Calculated properties

crystal, space group, case, functional, remark, volume [Å^3/atom], experiment
ordered RhBiSe0.5S0.5, P2_1, -, HSE06, -, 20, -
Al3In3Sb2As4, P3m1, under 4 GPa, HSE06, -, 26, -
Heusler AlRu2Ti, -, -, LDA, -, 13, -
In-Au-Ag compound In2AuAg, Fm-3m, -, PET-OMAD-S (machine-learned potential), -, 20, -
ZrOTe, P4/nmm, -, r2SCAN, -, 21, -
diamond cubic Sn, -, under 0.5 GPa, LDA, -, 33, Sn (Fd-3m) at ambient pressure: volume 34.19 Å³/atom (diffraction)
LaZnPb, P63mc, -, optPBE-vdW, -, 27, -
TaGe2 (tantalum germanide), P6_222, -, HSE06, -, 16, volume 15.79 Å³/atom (diffraction)
InGa3Sb3As, Pmm2, -, r2SCAN, -, 29, -
SnZnSeTe, Pm, -, MS1, -, 30, -
TaAl2, P6/mmm, -, TM, -, 16, -
zircon-type VBiO4, -, -, PBE0, -, 14, volume 14.63 Å³/atom (diffraction)
TiPd7, Fm-3m, +1.5% biaxial strain in the (001) plane, PET-OMat-S (machine-learned potential), -, 15, -
Y3AuAl3Si2 (yttrium gold aluminum silicide), P-62m, -, r2SCAN+SOC, -, 20, -
Cu2ZnBr4 (copper zinc bromide), P-42m, -, PBEsol, -, 24, -
TiNbC2 (titanium niobium carbide), R3m, -, HSE06, -, 11, -
Ag3VO4, Imm2, -, r2SCAN, -, 14, "Ag3VO4 (C2/c): volume 14.55 Å³/atom (153 K, diffraction)"
CaLaAu2As2 (calcium lanthanum gold arsenide), P-3m1, -, HSE06, -, 23, -
ordered MgS0.5Se0.5, P-4m2, (100)-plane biaxial strain: +1%, r2SCAN, -, 25, -
PbO2 (lead oxide), Pnnm, under 3 GPa, HISS, doubtful, 13, PbO2 (P42/mnm) at ambient pressure: volume 13.87 Å³/atom (diffraction)
spinel Mg2GeO4, -, (001)-plane biaxial strain: -1%, rigid-ion Morse (force field), -, 10, unstrained Mg2GeO4 (Fd-3m): volume 10.01 Å³/atom (diffraction)
CaRbAt3, P6_3/mmc, -, AM05+SOC, -, 50, -
W3TiSi8 (tungsten titanium silicide), P4/mmm, -, r2SCAN, -, 14, -
Nb2BSb, P6_3/mmc, -, r2SCAN, -, 17, -
ordered Cd0.25Zn0.75Se0.75Te0.25, Pmm2, +1.2% [010] uniaxial strain, HSE06, -, 26, -
MoPt, Pmma, -, PET-OMAD-S (machine-learned potential), -, 15, -
AlTe, Fmm2, -, rev-vdW-DF2, -, 32, -
Sn2PbZnP3Sb, P1, -, PBE0, -, 27, -
Ti-Nb-V-W compound TiNbVW, F-43m, under 1.5 GPa, r2SCAN+D3(BJ), -, 16, -
ordered Cd0.5Zn0.5SiSb0.5P1.5, P1, under 8 GPa, r2SCAN, -, 20, -
Ca3GeO, Imma, +1.5% biaxial strain in the (001) plane, r2SCAN+D3(BJ), -, 21, unstrained Ca3GeO (Pm-3m): volume 21.14 Å³/atom (diffraction)
CdAt2, P-3m1, -, rVV10, -, 40, -